Simulation summary

| Crystal | Symmetry | Case | Functional | Remark | Result | expt. |
|---|---|---|---|---|---|---|
| RhCo5 | P-62m | - | PBEsol+DMFT | - | largest lasting moment of a d shell in the paramagnet 0.796 μB; largest instantaneous moment of a d shell 1.648 μB; mass enhancement of the quasiparticles 2.107 | - |
| SrLu2HfO6 | R-3 | on the lattice of SrLa2HfO6 | HSE06+BSE | - | refractive index at 589 nm with excitons 2.070 | - |
| cubic BaZrO3 | Pm-3m | -1% biaxial strain in the (110) plane | vdW-DF-C09 | - | hole mass (harmonic mean over directions) 1.157 m_e; energy relative to the unstrained cell 3.066 meV/atom; mean in-plane stress, positive in tension -3.387 GPa | - |
| Ca2PdAu3Cd2 | P3m1 | - | PBEsol | - | formation energy -0.57 eV per atom | - |
| URuGa5 | P4/mmm | - | GAM | not the ground state | net magnetic moment 0.36 μB per atom | - |
| LaHAt2 | R3m | on the lattice of LaFAt2 | LDA | - | theoretical smallest direct gap 2.557 eV | - |
| SrHgGeSe4 | Ama2 | - | r2SCAN | - | hole mass (harmonic mean over directions) 0.625 m_e | - |
| ordered Sn0.5Ge0.5Se0.125S0.125Te0.75 | P-1 | +2.4% biaxial strain in the (001) plane | LDA | doubtful: the gap is so narrow that the bands may be crossed or inverted | theoretical band gap 0.08 eV | - |
| LiZr4TiGe4 | P4/m | - | revTPSS | doubtful: it includes the strain energy of another functional's geometry | formation energy -0.83 eV per atom | - |
| Ir2Ni | Cmcm | - | HSE06 | doubtful: it includes the strain energy of another functional's geometry | energy relative to the I4/mmm order 17.97 meV/atom | - |
| NiCo2Pd | P3m1 | - | PBEsol | - | net magnetic moment 1.07 μB per atom | - |
| Ti4Al3 | P6/mmm | - | r2SCAN | - | lattice constant a 5.148 Å; lattice constant c 4.932 Å; density 3.997 g/cm³; mean distance to the nearest neighbour 2.574 Å; shortest distance from Ti to its first shell of neighbours 2.269 Å; longest distance from Ti to its first shell of neighbours 3.181 Å | - |
| Cu2CoGaSe4 | Fmm2 | spins parallel | vdW-DF2 | - | net magnetic moment 0.28 μB per atom | - |
| TiNbSi4 | F222 | - | PBEsol | - | volume 14.1 Å³ per atom | - |
| Sn7Ge4Pb | P3m1 | - | PET-OMat-S (machine-learned potential) | - | shear modulus (Hill average) 22.02 GPa; Young's modulus (Hill average) 55.38 GPa; elastic constant C11 70.89 GPa; elastic constant C12 22.96 GPa; elastic constant C13 18.89 GPa; elastic constant C33 79.13 GPa | - |
| Na2ZnSnTe4 | I-4 | - | PBEsol | doubtful: it relaxed to a cell whose proportions differ from the given one's by over 8% | theoretical smallest direct gap 1.153 eV | - |
| Ga2Sn4BiAs | Aem2 | +1.2% biaxial strain in the (001) plane | PBEsol | - | density of states within about 0.4 eV of the Fermi level 0.177 states/eV per atom; energy relative to the unstrained cell 1.559 meV/atom; mean in-plane stress, positive in tension 0.678 GPa | - |
| elemental bromine (Br) | Pbcm | - | rVV10 | - | volume 30.9 Å³ per atom | Br (Cmce): volume 33.99 Å³/atom (250 K, diffraction) |
| Ba2IrNiO6 | Fm-3m | - | r2SCAN | doubtful: the cell isn't fully relaxed | net magnetic moment 0.50 μB per atom | - |
| As2Sb2STe5 | - | sheet | rev-vdW-DF2 | doubtful: it includes the strain energy of another functional's geometry | formation energy -0.02 eV per atom | - |
| ScInCS | P2/m | - | r2SCAN | - | formation energy -0.64 eV per atom | - |
| Cd2Mg4S3Se3 | P3m1 | - | PET-MAD-S 1.6+D3(BJ) (machine-learned potential) | - | shear modulus (Hill average) 17.68 GPa; Young's modulus (Hill average) 47.89 GPa; elastic constant C11 79.60 GPa; elastic constant C12 46.20 GPa; elastic constant C13 37.67 GPa; elastic constant C33 89.56 GPa | - |
| Ge3SeTe2 | Immm | - | AM05 | - | elastic Debye temperature 291.0 K | - |
| ordered Sr0.5Ca0.5Mg2O3 | C2/m | +1.5% biaxial strain in the (001) plane | HSE06 | - | theoretical smallest direct gap 4.845 eV; energy relative to the unstrained cell 4.405 meV/atom; mean in-plane stress, positive in tension 4.092 GPa | - |